| compound | symmetry | system | method | remark | result | expt. |
|---|---|---|---|---|---|---|
| FeNiB2 | Amm2 | - | DFT (r2SCAN) | - | magnetic moment 0.4 μB per atom | - |
| MgGeN2 | R3m | - | WC | - | bulk modulus 128 GPa | - |
| PbSrGe2O6 | P4/mmm | +0.75% uniaxial strain along [001] | DFT (PBEsol) | - | density of states within about 0.2 eV of the Fermi level 0.011 states/eV per atom; energy relative to the unstrained cell 0.406 meV/atom; uniaxial stress, positive in tension 1.678 GPa | - |
| simple cubic As | - | - | PET-OMat-S (machine-learned potential) | - | longitudinal speed of sound in a polycrystal 4.445 km/s; transverse speed of sound in a polycrystal 2.286 km/s; elastic Debye temperature 279.1 K | As (R-3m): Debye temperature = 275 K |
| Cd2STe | P-4m2 | - | PW91 | - | computed band gap 0.5 eV | - |
| AgCo | R-3m | - | DFT (PBEsol) | - | computed band gap 0.0 eV | - |
| TiZrH2 | Pmmm | +1% uniaxial strain along [010] | RPBE | - | volume 12 Å³ per atom | - |
| Zn2SSe | Cm | +0.5% biaxial strain in the (100) plane | DFT (r2SCAN) | - | hole mass (harmonic mean over directions) 0.342 m_e | - |
| GaInHgTe4 | C2 | - | optB88-vdW | - | volume 35 Å³ per atom | - |
| C | - | freestanding sheet, +1% uniaxial strain in its plane, at right angles to a shortest lattice vector | DFT (r2SCAN) | without LO-TO splitting | highest zone-center phonon 1591 cm⁻¹ | - |
| B2AsSb | R3m | - | DFT (r2SCAN) | - | hole mass (harmonic mean over directions) 0.210 m_e | - |
| TaBiO4 | Cmmm | on the lattice of BiVO4 | HSEsol | - | computed smallest direct gap 2.152 eV | unstrained TaBiO4 (P-1): band gap = 3.06 eV (powder, UV-vis diffuse reflectance) |